DFT results

1. NaBa2Cu3S5 in C2/m: r2SCAN+rVV10 heat of formation -1.21 eV per atom
2. hexagonal gallium(II) sulfide: MS2 calculated direct band gap 2.59 eV [measured: smallest direct gap = 3.05 eV (hexagonal)]
3. hexagonal AlSc$_{2}$ in P6$_{3}$/mmc, no. 194: r2SCAN+rVV10 volume 21.1 Å³/atom
4. wulfenite (PbMoO4) in I41/a: revTPSS (remark: without LO-TO splitting) maximum zone-center phonon frequency (no LO-TO splitting) 857 1/cm [measured: highest zone-centre phonon = 866 cm⁻¹ (powder, Raman)]
5. CdCl2-type cobalt(II) chloride: r2SCAN+rVV10 cohesive energy E$_{coh}$ 3.61 eV per atom [measured: cohesive energy = 3.47 eV per atom]
6. francisite (BiCu$_{3}$O$_{8}$Se$_{2}$Cl): HSE06+D3 spin moment of copper 0.75 μ_B
7. half-Heusler titanium nickel tin: PBE+D3 calculated energy gap 0.47 eV
8. orthorhombic VAgCs$_{2}$S$_{4}$ in Fddd, no. 70: PBE0 calculated energy gap 3.19 eV
9. löllingite-type ruthenium diarsenide, single point on the r2SCAN geometry: HSE06 with spin-orbit coupling calculated direct band gap 1.55 eV
10. monoclinic erbium chloride in C2/m, no. 12: HSEsol (remark: 4f levels left out) calculated energy gap 6.45 eV
11. orthorhombic BaCuO5Tm2 in Pnma, No. 62: DFT-LDA electronic contribution to the dielectric constant 8.67
12. orthorhombic samarium aluminate in Pnma, no. 62: MS2 C$_{33}$ 405 GPa, C$_{44}$ 146 GPa, C$_{66}$ 146 GPa
13. rhombohedral lithium nitrate in R$\bar{3}$c, no. 167: DFT-LDA volume 8.7 Å³/atom
14. orthorhombic mercuric sulfate in Pmn2$_{1}$, no. 31: r2SCANh calculated energy gap 2.94 eV [measured: band gap = 4.13 eV (298 K, UV-Vis-NIR transmittance)]
15. orthorhombic ScSI in Pmmn, no. 59: DFT (PBE) lattice parameter c 10.067 angstrom
16. orthorhombic Ba3Se7Th in Imm2, No. 44: revTPSS a-axis lattice constant 5.829 angstrom, unit-cell parameter b 12.507 angstrom, lattice parameter c 9.549 angstrom